DFT results

orthorhombic SiSe2, (100) in-plane biaxial strain of +1.5%; PBEsol+D3(BJ); hole mass (harmonic mean over directions) 1.286 m_e
Hf2ZrTi2N5 (R-3m), +0.75% axial strain in the [0001] direction; PBE; density of states within about 0.2 eV of the Fermi level 0.400 states/eV per atom; energy relative to the unstrained cell 0.610 meV/atom; uniaxial stress, positive in tension 2.522 GPa
SiGe (P-6m2); LDA; volume 20.6 Å³ per atom
Sn2GeSeTe2 (P3m1), (0001) in-plane biaxial strain of -0.5%; LDA; volume 27.4 Å³ per atom
Co3NiSi8 (Cmmm); PBE (remark: doubtful: it includes the strain energy of another functional's geometry); formation energy -0.44 eV per atom
BaCu3Ru4O12 (Im-3); SevenNet-l3i5 (machine-learned potential); longitudinal speed of sound in a polycrystal 6.468 km/s; transverse speed of sound in a polycrystal 3.104 km/s; elastic Debye temperature 469.7 K
Pb2ZrTiO6 (Pmm2); PBEsol+U; mean electron effective mass 0.33 electron masses
In2SeS (R3m); PBEsol+D3(BJ); hole mass (harmonic mean over directions) 0.153 m_e
NbMo (R-3m); PBE; volume 17.3 Å³ per atom
WGeSi (Cm), -0.8% axial strain in the [001] direction; PET-OMat-S (machine-learned potential); volume 14.5 Å³ per atom
Co8Ge5Si3 (R3), +4.5% shear strain between [0001] and [1-100]; PBE; mean distance to the nearest neighbour 2.338 Å; shortest distance from Ge to its first shell of neighbours 2.334 Å; longest distance from Ge to its first shell of neighbours 2.893 Å
CsCu2Br3 (Cmcm); PBE; lowest optical phonon at the zone centre (negative if imaginary) -44.85 cm⁻¹
TiFeH2 (Cmmm); MACE-MPA-0 (machine-learned potential); volume 7.4 Å³ per atom [measured: TiFeH2 (P2/m): volume = 7.78 Å³/atom (diffraction)]
Cd3SSe2 (Cm); Stillinger-Weber (force field); volume 26.7 Å³ per atom
In2GaP3 (Imm2), +6.75% [010]/[001] shear strain; PBE+D3; energy relative to the unstrained cell 16.36 meV/atom; shear stress 3.239 GPa
Ta3NbO10 (Pm), P = 20 GPa; HSE06@PBE; computed band gap 4.09 eV
ZrSiO4 (Pnc2), with the lattice vectors of ZrTiO4; PBEsol; mean distance to the nearest neighbour 1.776 Å; mean distance from the Si site to its 4 nearest neighbours 1.721 Å
ScNbO4 (P-4m2); PBEsol; volume 10.4 Å³ per atom
VOCl, two-dimensional (2D) nanosheet, +2% equibiaxial in-plane strain; HSE06 (remark: doubtful: this k-mesh is coarse for a metal); ionization potential 7.30 eV
Sn2Si3Ge5 (I-4m2); MACE-MPA-0 (machine-learned potential); elastic constant C44 32.88 GPa; Poisson's ratio (Hill average) 0.307; Vickers hardness (empirical estimate) 4.239 GPa; longitudinal speed of sound in a polycrystal 4.650 km/s; transverse speed of sound in a polycrystal 2.452 km/s; elastic Debye temperature 281.6 K
AlPbO2 (P63/mmc); LDA; computed band gap 0.00 eV
Cd4ZnTe5 (Cm), ε_biax = -1.5% in the (001) plane, all other strains zero; PBEsol; computed band gap 0.81 eV [measured: Cd0.8Zn0.2Te (alloy, F-43m): optical gap = 1.57 eV (300 K, transmission cut-on energy, optical transmission)]
B7N2P3As2 (Imm2); GFN1-xTB (tight binding); shear modulus (Hill average) 137.0 GPa; Young's modulus (Hill average) 330.6 GPa; Poisson's ratio (Hill average) 0.206; Vickers hardness (empirical estimate) 20.69 GPa; longitudinal speed of sound in a polycrystal 9.748 km/s; transverse speed of sound in a polycrystal 5.931 km/s
SrAu5 (P6/mmm), +1.5% [0001] uniaxial strain, lateral dimensions fixed; LDA (remark: without LO-TO splitting); highest zone-center phonon frequency 203 cm⁻¹
KZnCO3F (P-6m2), with the lattice vectors of KCdCO3F; r2SCAN+rVV10; mean electron effective mass 0.41 electron masses
La2FeAlO6 (P4/mmm), at 3 GPa; TPSS (remark: doubtful); largest spin moment on one atom 2.073 μB
Sc2GaAlO6 (Cm), -3% axial strain in the [010] direction; r2SCAN+D3(BJ)-ATM; computed smallest direct gap 3.425 eV
Ta3Mo2C5 (Immm); LDA; computed band gap 0.00 eV
Na5LiS6 (Amm2), at 1 GPa; PET-OMat-S+D3(BJ) (machine-learned potential) (remark: without LO-TO splitting); highest zone-center phonon frequency 458 cm⁻¹
Mo2CoNiSi2 (R-3m), +1.5% [11-20] uniaxial strain, lateral dimensions fixed; PBEsol; mean distance to the nearest neighbour 2.378 Å; shortest distance from Ni to its first shell of neighbours 2.366 Å; longest distance from Ni to its first shell of neighbours 2.429 Å
Pt2Pd3Ge2Si3 (P3m1), P = 10 GPa; r2SCAN; lattice constant a 3.573 Å; lattice constant c 14.24 Å; density 9.903 g/cm³; mean distance to the nearest neighbour 2.417 Å; shortest distance from Si to its first shell of neighbours 2.295 Å; longest distance from Si to its first shell of neighbours 2.822 Å
Cu2ClBr (P3m1); HSE06; computed smallest direct gap 2.178 eV